First-principles data

When Sn (diamond cubic (alpha-Sn), Fd-3m) is measured, the highest zone-centre phonon is 198 cm⁻¹ (film, 300 K, Raman spectroscopy). Within GFN1-xTB (tight binding), α-Sn (space group Fd-3m, cubic) (remark: without LO-TO splitting) is found to have a top optical phonon of 213 cm⁻¹. Within SevenNet-l3i5+D3(BJ) (machine-learned potential), Gd2O2Se (space group P-3m1, trigonal) (+1.5% axial strain along [0001] at fixed cross-section) (remark: without LO-TO splitting) is found to have a top optical phonon of 405 cm⁻¹. WSbO5 (space group Pnma) was studied in SevenNet-l3i5 (machine-learned potential) (remark: without LO-TO splitting), where its top optical phonon equals 962 cm⁻¹. HgBa2CuO4 (space group P4/mmm, tetragonal) (+3% equibiaxial strain in (001), other strain components zero) was studied in MACE-MPA-0 (machine-learned potential) (remark: without LO-TO splitting), where its top optical phonon equals 580 cm⁻¹.